Computed values

According to r²SCAN, monoclinic Cs2RbKCl2F2 in P2/m has a density of 3.179 g/cm³, a mean distance to the nearest neighbour of 3.086 Å, a lattice constant a of 7.744 Å, a lattice constant b of 4.548 Å, a lattice constant c of 7.791 Å and a β of the conventional cell of 108.1 °. At the HSE level, tetragonal Li2CaOS in P4/mmm shows a density of 2.340 g/cm³, a mean distance to the nearest neighbour of 2.209 Å, a lattice constant a of 3.954 Å, a lattice constant c of 4.631 Å and a mean distance from the S site to its 12 nearest neighbours of 2.962 Å. At the r²SCAN level, tetragonal gallium aluminum arsenide GaAl5As6 in P-4m2 shows a density of 3.962 g/cm³, a mean distance to the nearest neighbour of 2.457 Å, a lattice constant a of 4.014 Å, a lattice constant c of 17.01 Å and a mean distance from the As site to its 4 nearest neighbours of 2.457 Å. At the r2SCAN+rVV10 level, monoclinic ZrPt2S5Se in Cm shows a density of 6.168 g/cm³, a mean distance to the nearest neighbour of 2.429 Å, a lattice constant a of 13.62 Å, a lattice constant b of 3.593 Å, a lattice constant c of 8.316 Å and a β of the conventional cell of 107.6 °. According to r²SCAN, trigonal barium lanthanum copper germanide BaLaCu2Ge2 in P-3m1 has a density of 6.311 g/cm³, a mean distance to the nearest neighbour of 2.765 Å, a lattice constant a of 4.271 Å, a lattice constant c of 9.137 Å and a mean distance from the La site to its 12 nearest neighbours of 3.231 Å. At the r²SCAN level, cubic yttrium oxide Y4O in Pm-3m shows a density of 5.044 g/cm³, a mean distance to the nearest neighbour of 2.688 Å, a lattice constant a of 4.964 Å and a mean distance from Y to its 2 nearest neighbours of 2.739 Å. According to r²SCAN, rhombohedral Al5N2As3 in R3m has a density of 3.702 g/cm³, a mean distance to the nearest neighbour of 2.124 Å, a lattice constant a of 3.642 Å, a lattice constant c of 45.41 Å and a mean distance from the As site to its 4 nearest neighbours of 2.363 Å. At the r²SCAN level, tetragonal LiIn3Sb2Te2 in P-4m2 shows a density of 5.151 g/cm³, a mean distance to the nearest neighbour of 2.801 Å, a lattice constant a of 4.593 Å, a lattice constant c of 12.99 Å and a mean distance from the Li site to its 4 nearest neighbours of 2.762 Å. According to r²SCAN, tetragonal SrAg2SiSe4 in I-42m has a density of 5.350 g/cm³, a mean distance to the nearest neighbour of 2.507 Å, a lattice constant a of 7.120 Å, a lattice constant c of 7.926 Å and a mean distance from the Sr site to its 8 nearest neighbours of 3.340 Å. According to HSE, hexagonal francium manganese bromide FrMnBr3 in P6_3/mmc (remark: not the ground state) has a density of 4.841 g/cm³, a mean distance to the nearest neighbour of 2.949 Å, a lattice constant a of 7.869 Å, a lattice constant c of 6.622 Å and a mean distance from Br to its 2 nearest neighbours of 2.702 Å. At the r²SCAN level, trigonal B3N2Sb in P3m1 shows a density of 4.903 g/cm³, a mean distance to the nearest neighbour of 1.695 Å, a lattice constant a of 2.706 Å, a lattice constant c of 9.729 Å and a mean distance from the Sb site to its 4 nearest neighbours of 2.627 Å. According to r²SCAN, Y3PdAl3Ge2 in P-62m has a density of 5.580 g/cm³, a mean distance to the nearest neighbour of 2.759 Å, a lattice constant a of 6.957 Å, a lattice constant c of 4.256 Å and a mean distance from the Y site to its 15 nearest neighbours of 3.265 Å. At the HSE level, tetragonal GaBN2 in P-4m2 shows a density of 5.404 g/cm³, a mean distance to the nearest neighbour of 1.702 Å, a mean distance from Ga to its 4 nearest neighbours of 1.892 Å and a mean distance from B to its 4 nearest neighbours of 1.639 Å. According to GGA-PBEsol, tetragonal strontium calcium chloride SrCaCl4 in P4/mmm (1 + 1 superlattice) has a density of 2.887 g/cm³, a mean distance to the nearest neighbour of 2.909 Å, a lattice constant a of 4.779 Å, a lattice constant c of 6.787 Å, a mean distance from Sr to its 8 nearest neighbours of 2.964 Å and a mean distance from Ca to its 8 nearest neighbours of 2.898 Å. According to r²SCAN, Pd3AgAu2O6 in P2/m has a density of 9.233 g/cm³, a mean distance to the nearest neighbour of 2.052 Å, a lattice constant a of 4.525 Å, a lattice constant b of 5.358 Å, a lattice constant c of 6.955 Å and a β of the conventional cell of 102.0 °. At the r²SCAN level, rhombohedral cadmium mercury zinc selenide CdHg2Zn2Se5 in R3m shows a density of 6.492 g/cm³, a mean distance to the nearest neighbour of 2.551 Å, a lattice constant a of 4.198 Å, a lattice constant c of 52.25 Å and a mean distance from the Se site to its 4 nearest neighbours of 2.588 Å. At the r²SCAN level, orthorhombic Sc4S3O4 in Amm2 shows a density of 3.628 g/cm³, a mean distance to the nearest neighbour of 2.147 Å, a lattice constant a of 7.817 Å, a lattice constant b of 3.515 Å, a lattice constant c of 11.33 Å and a mean distance from the Sc site to its 4 nearest neighbours of 2.101 Å. According to r²SCAN, rhombohedral Ga4AlNSb4 in R3m has a density of 5.244 g/cm³, a mean distance to the nearest neighbour of 2.448 Å, a lattice constant a of 4.168 Å, a lattice constant c of 50.95 Å and a mean distance from the N site to its 4 nearest neighbours of 2.315 Å. At the r²SCAN level, Ba4Ir2Pt2C3N in Fmmm shows a density of 8.730 g/cm³, a mean distance to the nearest neighbour of 2.234 Å, a lattice constant a of 7.691 Å, a lattice constant b of 7.754 Å, a lattice constant c of 17.53 Å and a mean distance from the Ba site to its 4 nearest neighbours of 2.921 Å. At the r²SCAN level, rhombohedral B2Ga2Al3P7 in R3m shows a density of 3.027 g/cm³, a mean distance to the nearest neighbour of 2.198 Å, a lattice constant a of 3.687 Å, a lattice constant c of 64.14 Å and a mean distance from the P site to its first shell of neighbours of 2.261 Å. At the r²SCAN level, zincblende MgTe (-0.8% biaxial strain in the (001) plane) shows a density of 3.763 g/cm³, a mean distance to the nearest neighbour of 2.792 Å, a shortest distance from Te to its first shell of neighbours of 2.792 Å, a longest distance from Te to its first shell of neighbours of 2.792 Å and a strain normal to the (001) plane of 1.048 %. In the lab, unstrained MgTe (wurtzite, P63mc) shows a density of 3.85 g/cm³. At the GGA-PBEsol level, FeB2 in P6/mmm shows a density of 6.079 g/cm³, a mean distance to the nearest neighbour of 1.900 Å, a lattice constant a of 3.034 Å, a lattice constant c of 2.655 Å and a mean distance from the Fe site to its 12 nearest neighbours of 2.198 Å. As measured, it has a = 3.045, c = 3.035 Å (diffraction). At the r²SCAN level, BC8 Si (-2.4% biaxial strain in the (001) plane) shows a density of 2.643 g/cm³ and a strain normal to the (001) plane of 1.063 %. Measurements on Si (Si-III (gamma), cubic, Ia-3) find a density of 2.559 g/cm³ (metastable, after pressure release). According to r²SCAN, cubic hafnium iridium bismuth antimonide Hf4Ir4Bi3Sb in P-43m has a density of 14.22 g/cm³, a mean distance to the nearest neighbour of 2.752 Å, a lattice constant a of 6.387 Å, a mean distance from Sb to its 4 nearest neighbours of 2.725 Å and a mean distance from Bi to its 4 nearest neighbours of 2.779 Å.